Q: What does r2SCAN meta-GGA give for Zn6TiO8 (Fm-3m, cubic) (uniaxial ε_[111] = +1.5%, ε⊥ = 0)?
A: The ε(0) is 28.3.

Q: What does SevenNet-l3i5 (machine-learned potential) give for TiAg3 (P63/mmc)?
A: The elastic stiffness coefficient c44 is 25.20 GPa, the highest zone-center phonon frequency of the computed cell is 180.7 cm⁻¹, the mixing enthalpy (reference states: Ti and Ag, both in space group P63/mmc) is 92.56 meV per atom, the ν_VRH is 0.387, the longitudinal sound velocity vl (polycrystalline) is 3.980 km/s and the speed of sound (shear waves, polycrystal) is 1.708 km/s.

Task: estimate the DD-RSH-CAM result for M-type LuTaO4 (C2/c).
Answer: computed band-gap energy 6.95 eV

Task: estimate the DFT-LDA result for RuLiO3 (Pmmm, orthorhombic).
Answer: electronic density of states near the Fermi level (within about 0.2 eV) 0.693 states/eV per atom

Q: What does revTPSS give for Zr2C (P-3m1) (on the lattice of Nb2C)?
A: The electronic density of states near the Fermi level (within about 0.2 eV) is 0.700 states/eV per atom and the Fermi velocity averaged over the Fermi surface is 3.299 10⁵ m/s.

Task: estimate the OFR2 result for RhSbSe (P2_13, cubic) (under an applied pressure of 10 GPa).
Answer: computed smallest direct gap 1.197 eV

Q: What does r2SCAN meta-GGA give for MgSO4 (I41/amd)?
A: The ρ is 3.314 g/cc, the mean distance to the closest neighbouring atom is 1.588 Å, the lattice parameter a is 6.511 Å, the c is 5.691 Å and the avg. NN distance at the Mg site (8 neighbors) is 2.208 Å.
When MgSO4 (orthorhombic) is measured, the density is 2.908 g/cm³ (calculated crystallographic density).

Q: What does Stillinger-Weber (force field) give for ZnSe (-1.5% uniaxial strain parallel to [001])?
A: The V/N is 22.7 Å^3/atom.
Measurements on unstrained ZnSe (F-43m) find a volume of 22.55 Å³/atom (diffraction).

Q: What does MACE-MPA-0 (machine-learned potential) give for Pb3GeSi10 (R3m, rhombohedral)?
A: The bulk modulus K is 62 GPa.

Task: estimate the r²SCAN+D3(BJ) result for AsSbSeTe2 (C2/m) (remark: doubtful).
Answer: hole effective mass mh* harmonically averaged over directions 0.282 mₑ

Task: estimate the DFT-LDA result for Na3WO3F3 (R3, rhombohedral) (+1.2% uniaxial strain parallel to [0001]).
Answer: total energy per atom referenced to zero strain 0.212 meV per atom and σ_uniaxial (tensile > 0) 0.668 GPa

Q: What does r2SCAN meta-GGA give for In2GaAsSb2 (P-4m2, tetragonal) (under an applied pressure of 6 GPa) (remark: without LO-TO splitting)?
A: The highest Γ-point phonon frequency is 243 cm⁻¹.

Q: What does BEEF-vdW give for ZrNb2Si2 (P4/mbm, tetragonal)?
A: The electronic density of states near the Fermi level (within about 0.2 eV) is 0.270 states/eV per atom.

Q: What does HSE06 hybrid DFT give for Al7P2As3Sb2 (R3m, rhombohedral)?
A: The E_form is -0.51 eV per atom.

Task: estimate the DFT (PBEsol) result for KNaCaSn (F-43m).
Answer: bulk modulus K 22 GPa

Q: What does PBEsol on HSE06 bands+SOC give for Zn2GeO4 (I-42m)?
A: The spherically averaged electron mobility μn (300 K) is 122.1 cm²/Vs, the basal-plane component of the electron mobility tensor at 300 K is 121.2 cm²/Vs and the electron mobility along the c axis at 300 K is 123.9 cm²/Vs.

Task: estimate the PET-MAD-S 1.6 (machine-learned potential) result for Ba3Sc4O9 (R-3, rhombohedral) (ε_biax = +3% in the (11-20) plane).
Answer: total energy per atom referenced to zero strain 20.04 meV per atom and mean in-plane normal stress in the tension-positive convention 7.072 GPa

Q: What does r2SCAN meta-GGA give for AgGaTe2O8 (C2/m)?
A: The V/N is 14.2 Å^3/atom.

Q: What does r2SCAN meta-GGA give for MgCu2GeTe3Se (Cm) (on the lattice of MgCu2SiTe3Se)?
A: The min. optical phonon freq. at Γ (imag. as negative) is 48.14 cm⁻¹.

Task: estimate the DFT-LDA result for SrCaMgAsBi (Cmc2_1, orthorhombic).
Answer: average electron effective mass 0.28 mₑ

Q: What does DFT (PBEsol) give for Pd2AuZn3 (P4/mmm, tetragonal) (ε_biax = +1.5% in the (001) plane)?
A: The min. optical phonon freq. at Γ (imag. as negative) is 63.54 cm⁻¹.

Q: What does SevenNet-l3i5 (machine-learned potential) give for Mn2AlGe (I4mm, tetragonal) (-1% uniaxial strain parallel to [110])?
A: The min. optical phonon freq. at Γ (imag. as negative) is 82.34 cm⁻¹.

Task: estimate the r2SCAN meta-GGA result for MgHfN2 (R-3m, rhombohedral) (-0.5% uniaxial strain parallel to [0001]).
Answer: V/N 11.1 Å^3/atom

Q: What does PET-OMat-S (machine-learned potential) give for Sn3P4 (P-43m, cubic)?
A: The VRH shear modulus G is 27.21 GPa, the VRH-averaged elastic modulus E is 66.33 GPa, the elastic stiffness coefficient c11 is 64.41 GPa, the elastic stiffness coefficient c12 is 26.81 GPa, the elastic stiffness coefficient c44 is 34.86 GPa and the ν_VRH is 0.219.